DFT results

compound, space group, case, functional, remark, calculated energy band gap [eV], experiment
Pb3CdTe4, R-3m, -, LAK, -, 0.58, -
Ag4Li2Se3, P-3m1, -, PBE+D3(BJ), -, 0.00, -
Sn2ZnMgO6, Pm, -, DFT (r2SCAN), -, 0.79, -
Cu3PSe4, Pmn21, -1% biaxial strain in the (100) plane, DFT (PBEsol), doubtful: the gap is so narrow that the bands may be crossed or inverted, 0.04, unstrained Cu3PSe4 (Pmn21): band gap = 1.35 eV (optical band gap)
SnSiO4, P2, +1% uniaxial strain along [010], DFT (PBEsol), -, 2.17, -
PbCd5S6, Cm, -, GLLB-SC, -, 2.08, -
Sn3S2Se, C2/m, -, rev-vdW-DF2, -, 0.20, -
beta-NaFeO2-type MgSiN2, -, -, HSE06@PBE, -, 5.50, band gap = 5.6 eV (X-ray emission and absorption)
MgSnO2, P4mm, -, optB88-vdW, -, 1.59, -
GeSe, -, atomically thin sheet, hybrid DFT (HSE06), -, 1.56, -
WS2, -, "atomically thin sheet, +2% biaxial strain in its plane", HSE06@PBE, -, 1.87, -
GaInAg2Te4, I-4, -, HSE06@PBE, -, 1.02, "AgGa0.5In0.5Te2 (alloy, I-42d): band gap = 1.16 eV (film, 295 K, optical absorption edge)"
Al4Au4ZrBa, P4mm, at 6 GPa, optB88-vdW, -, 0.00, -
Sn4SSeTe2, P2/m, "+3% biaxial strain in the (001) plane, other dimensions held", PBE0, -, 0.66, -
FeNaAs, P4/nmm, -, DFT (PBEsol), -, 0.00, -
Al5NP4, Imm2, -, PBE+D3(BJ), -, 0.61, -